Calculated properties

LaAuSTe [R3̄m, #166] was studied in r²SCAN+D3(BJ), where its density of states within about 0.2 eV of the Fermi level equals 0.023 states/eV per atom. Within HSE06, Ta₄CuAu₂ [Cmmm, #65] (in the Ta₄CuNi₂ lattice) is found to have a lowest optical phonon at the zone centre (negative if imaginary) of 83.86 cm⁻¹. Within HSE06, B₄N₃P [Pm, #6] is found to have a calculated band gap of 1.93 eV. Within PBEsol, Nb [Fddd, #70] ((010)-plane biaxial strain: +1.5%) is found to have a density of states within about 0.2 eV of the Fermi level of 1.104 states/eV per atom, a mean Fermi velocity of 5.509 10⁵ m/s and a mean in-plane stress, positive in tension of 2.784 GPa. Within HSE06, CaNiPd [Imma, #74] is found to have a calculated band gap of 0.00 eV. K₂H₂Se [C2/c, #15] was studied in MACE-MPA-0 (machine-learned potential), where its lowest optical phonon at the zone centre (negative if imaginary) equals -146.5 cm⁻¹. Within r2SCAN, KAlS₃ [Cmc2₁, #36] is found to have a static permittivity of 16.7. Within r2SCAN, ScIrRhGa [F4̄3m, #216] is found to have a density of states within about 0.2 eV of the Fermi level of 0.152 states/eV per atom and a mean Fermi velocity of 4.743 10⁵ m/s. Within PET-OMat-S (machine-learned potential), NbTi₄Mo [P3m1, #156] (remark: without LO-TO splitting) is found to have a top optical phonon of 238 cm⁻¹. Within PBEsol, Au3TaS3Te [R3m] (remark: doubtful) is found to have a mean electronic relative permittivity of 8.245, a mean lattice thermal conductivity at 300 K of 1.301 W/(m K), a lattice thermal conductivity across the c axis at 300 K of 1.298 W/(m K), a lattice thermal conductivity along the c axis at 300 K of 1.308 W/(m K), a mean lattice thermal conductivity at 300 K with a single isotope of each element of 1.301 W/(m K) and a long-wavelength refractive index (mean over directions) of 2.872. Within PBEsol+DMFT, CaPd2As2P2 [Immm] is found to have a largest lasting moment of a d shell in the paramagnet of 0.000 μB, a largest instantaneous moment of a d shell of 0.709 μB and a mass enhancement of the quasiparticles of 1.017. Hf₃GeO₈ [I4̄2m, #121] was studied in PET-OMAD-S (machine-learned potential), where its volume equals 10.6 Å³ per atom. SrBaAgBi [F4̄3m, #216] was studied in HSE06, where its calculated band gap equals 0.26 eV. BaLaSi2Ge2 [P-3m1] (on the lattice of BaLaAl2Ge2) was studied in r²SCAN+D3(BJ), where its density of states within about 0.2 eV of the Fermi level equals 0.503 states/eV per atom. VCrIr₃Ni₃ [P6̄m2, #187] was studied in optB88-vdW (remark: doubtful: it includes the strain energy of another functional's geometry), where its energy of formation equals -0.24 eV per atom. A15 V3Ir [Pm-3n] (+1.5% shear strain between [001] and [110]) was studied in r2SCAN, where its density of states within about 0.2 eV of the Fermi level equals 0.515 states/eV per atom, its energy relative to the unstrained cell equals 1.046 meV/atom and its shear stress equals 1.665 GPa. Within HSE06, MgIn₂HfO₆ [R3, #146] (under uniaxial strain of -4.5% in the [112̄0] direction, other dimensions fixed) is found to have a calculated smallest direct gap of 4.461 eV, an energy relative to the unstrained cell of 23.65 meV/atom and a uniaxial stress, positive in tension of -14.25 GPa. Within rMS-RPBEl, SrRhZn [P4/nmm] is found to have a density of states within about 0.2 eV of the Fermi level of 0.499 states/eV per atom. Within WC, Au₃In₄ [Cmmm, #65] is found to have a density of states within about 0.2 eV of the Fermi level of 0.366 states/eV per atom. cubic CdTe (under uniaxial strain of +1.6% in the [110] direction, other dimensions fixed) was studied in HSE06, where its mean distance to the nearest neighbour equals 2.853 Å, its shortest distance from Te to its first shell of neighbours equals 2.853 Å and its longest distance from Te to its first shell of neighbours equals 2.862 Å. ZrVSe₄ [C2/m, #12] was studied in r²SCAN+rVV10, where its density of states within about 0.2 eV of the Fermi level equals 0.344 states/eV per atom, its spin polarisation near the Fermi level equals 62.96 % and its largest spin moment on one atom equals 1.449 μB. corundum V₂O₃ ((112̄0)-plane biaxial strain: +2%) was studied in PET-OMat-S (machine-learned potential) (remark: doubtful: it relaxed to a cell whose proportions differ from the given one's by over 8%), where its volume equals 10.9 Å³ per atom. Measurements on unstrained V2O3 (R-3c) find a volume of 9.88 Å³/atom (diffraction). Pt5Au [P-62m] (on the lattice of Pt5Cu) was studied in PBEsol, where its mean distance to the nearest neighbour equals 2.708 Å and its mean distance from the Au site to its 12 nearest neighbours equals 2.751 Å. Within r2SCAN, KNaTeCl₆ [P312, #149] (remark: doubtful) is found to have a mean electron mass of 1.75 electron masses.